Simulation summary

We ran PET-OMat-S (machine-learned potential) on MnGa2S2Se2 (P1) and found that its shear modulus (Hill average) is 20.31 GPa, its Young's modulus (Hill average) is 51.40 GPa, its Poisson's ratio (Hill average) is 0.265, its longitudinal speed of sound in a polycrystal is 3.933 km/s, its transverse speed of sound in a polycrystal is 2.223 km/s and its elastic Debye temperature is 255.1 K. We ran r²SCAN on monoclinic InGa3AlSb5 (Cm) (+3% [1-100] uniaxial strain) and found that its lattice constant a is 7.855 Å, its lattice constant b is 4.370 Å, its lattice constant c is 18.12 Å, its density is 5.187 g/cm³, its mean distance to the nearest neighbour is 2.678 Å and its shortest distance from In to its first shell of neighbours is 2.777 Å. We ran SCC-DFTB+LJ (tight binding) on C22H24S2 (P-1) (at 3 GPa) (remark: doubtful) and found that its hole mass (harmonic mean over directions) is 7.829 m_e. We ran GGA-PBEsol on Pb2CdZnSe4 (Pm) and found that its energy of formation is -0.4 eV/atom. When orthorhombic Au4In3Sb (Fmmm) is calculated with GGA-PBEsol, the volume is 22 Å³/atom. When triclinic Mo2O2ICl7 (P1) is calculated with r²SCAN+rVV10, the mean electron mass is 1.44 m_e. We ran GGA-PBEsol on tetragonal Ti3Co4 (I4/mmm) and found that its energy of formation is -0.2 eV/atom. We ran LDA on trigonal Nb2Co4Pt3 (P-3m1) and found that its theoretical band gap is 0.0 eV. We ran GGA-PBEsol on trigonal SrRhO6Br (P312) (remark: doubtful) and found that its mean electron mass is 1.94 m_e. When rhombohedral LiCa2AgCl6 (R3) (under an applied pressure of 1.5 GPa) is calculated with N12, the mean electron mass is 0.57 m_e. When orthorhombic AgZn5 (Cmmm) is calculated with HSE, the theoretical band gap is 0.0 eV. Experiment gives BeI2 (Ibam) a density of 4.325 g/cm³ (orthorhombic, 298 K) and a = 6.025, b = 11.316, c = 6.035 Å (diffraction, on the paper's own axes). When alpha-BeI2 is calculated with r²SCAN+D3(BJ), the density is 4.220 g/cm³, the mean distance to the nearest neighbour is 2.421 Å, the lattice constant a is 6.028 Å, the lattice constant b is 11.39 Å, the lattice constant c is 6.026 Å and the mean distance from the I site to its 2 nearest neighbours is 2.421 Å. When monoclinic Ti5Cd2 (C2/m) is calculated with r²SCAN, the energy of formation is 0.0 eV/atom. We ran mBEEF on trigonal Ca2NiPtO6 (P-3m1) and found that its energy of formation is -1.8 eV/atom. We ran r²SCAN on tetragonal MgPt2Al (P4/mmm) (-0.5% [001] uniaxial strain) and found that its density of states within about 0.2 eV of the Fermi level is 0.274 states/eV per atom, its mean Fermi velocity is 7.527 10⁵ m/s, its energy relative to the unstrained cell is 0.209 meV/atom and its uniaxial stress, positive in tension is -0.736 GPa. When rhombohedral RaPtCl6 (R-3m) ((0001) plane strained biaxially by +1.5%, remaining dimensions unchanged) is calculated with LAK, the median energy of the optical transitions is 7.587 eV. When trigonal Sr2CoZnO2Se2 (P3m1) is calculated with LDA+U, the largest spin moment on one atom is 2.496 μB. When triclinic C5H5NS3 (P-1) is calculated with rVV10, the density is 1.641 g/cm³, the mean distance to the nearest neighbour is 1.300 Å, the lattice constant a is 6.264 Å, the lattice constant b is 6.534 Å, the lattice constant c is 9.105 Å and the mean distance from the S site to its first shell of neighbours is 1.607 Å. We ran GGA-PBEsol on tetragonal Pb2Mo2NO5 (P4/mmm) and found that its lowest optical phonon at the zone centre (negative if imaginary) is -48.50 cm⁻¹. We ran PET-MAD-S 1.6 (machine-learned potential) on Ni8Zr5Ti3 (I4/mmm) (+2.25% shear strain between [100] and [001]) and found that its energy relative to the unstrained cell is 0.344 meV/atom and its shear stress is 0.329 GPa. We ran r²SCAN+D3(BJ) on orthorhombic CTe2 (Ibam) and found that its volume is 34 Å³/atom. Experimentally, YSe (Fm-3m) has a volume of 23.19 Å³/atom (diffraction). We ran LDA on rock-salt YSe (Fm-3m) and found that its volume is 23 Å³/atom. When trigonal TeAsI (P3m1) is calculated with GW (G0W0 from r²SCAN), the theoretical smallest direct gap is 1.621 eV. When rhombohedral Li2TaBiO6 (R3) (sheared by +3% between the [0001] and [11-20] axes) is calculated with SevenNet-0 (machine-learned potential), the energy relative to the unstrained cell is 2.257 meV/atom and the shear stress is 2.088 GPa.